Cd2PtS4 in Cmmm
functional: r2SCAN+rVV10
volume per atom: 21.6 Å^3/atom

CsBa2TaW2O8N2 in P4/mmm
functional: GGA-PBE
volume per atom: 16.2 Å^3/atom

ZrO2 in I4/mmm
functional: r²SCAN
volume per atom: 22.2 Å^3/atom
measured: ZrO2 (P21/c): volume = 11.72 Å³/atom (diffraction)

BaCaFe2O5 in P4/m
functional: r²SCAN
volume per atom: 13.4 Å^3/atom

RaBa3Ta2O9 in P321
functional: r²SCAN
volume per atom: 16.9 Å^3/atom

Th2CN in I41/amd
functional: r²SCAN
volume per atom: 18.4 Å^3/atom

Li2MnN2 in I41/amd
functional: r²SCAN
volume per atom: 7.8 Å^3/atom

WRe3Al4 in P4mm
functional: r²SCAN
volume per atom: 14.4 Å^3/atom